First-principles data

According to DFT (PBE), a Pb-on-Ta substitution (Pb_Ta) in Hf1 Mo1 Si6 Ta1 [P2, monoclinic] (1/4 substitution) (remark: doubtful: it includes the strain energy of another functional's geometry) has a substitutional energy of 6.2 eV.
According to HSE06@PBE, the (010) surface of orthorhombic ZnSiN2 [Pna21] (12.6 Å film) has a calculated Eg (direct) of 4.090 eV.
In the lab, InSe (layered, R3m) shows an electron affinity of 4.45 eV (few layers). At the PBE0@PBE level, a 2D form of beta-indium monoselenide (1-layer slab) shows an electron affinity of 3.8 eV.
According to DFT (PBE), a 2D form of Hf3 S3 Se5 Ta1 has a workfunction of 5.0 eV.
According to MACE-MPA-0 (machine-learned potential), the gadolinium oxyselenide(101) surface [I4/mmm, tetragonal] (3.6 Å thick) has a surface energy σ of 0.8 J/m2.
According to PBE+D3(BJ), a 2D form of CdI2-type tin(IV) selenide (1-layer slab) has a CBM effective mass of 0.33 m0.
According to DFT (PBEsol), the manganese bismuth(112̄0) surface [P6₃/mmc, hexagonal] (4.2 Å thick) has an average nearest-neighbor distance ⟨dNN⟩ of 2.717 Å, an extent of the slab's atomic coordinates along the surface normal of 2.844 Å and a minimum atomic pair distance r_min of 2.717 Å.
As measured, CuGaSe2 (I-42d) has an electron affinity of 4 eV. According to DFT (LDA), the chalcopyrite copper gallium selenide(110) surface (4.0 Å thick) has an electron affinity of 4.1 eV.
At the PET-MAD-S 1.6 (machine-learned potential) level, Cd3 Mg1 O4 [Cm, monoclinic] shows a mean atomic volume of 15 Å3/atom.
According to DFT (PBE), a neutral Se vacancy (V_Se) in a sheet of germanium diselenide (36-atom supercell, Ge-rich conditions) has an E_f of -0.4 eV.
At the RPBE+D3 level, a Br-on-S substitution (Br_S) in Janus SnSSe (1/9 substitution) (remark: doubtful: it includes the strain energy of another functional's geometry) shows a substitutional energy of -0.2 eV.
At the SevenNet-l3i5 (machine-learned potential) level, the Hf5 Sc1(101̄0) surface [P6̄2m, hexagonal] (4.8 Å thick) shows a surface energy σ of 1.4 J/m2.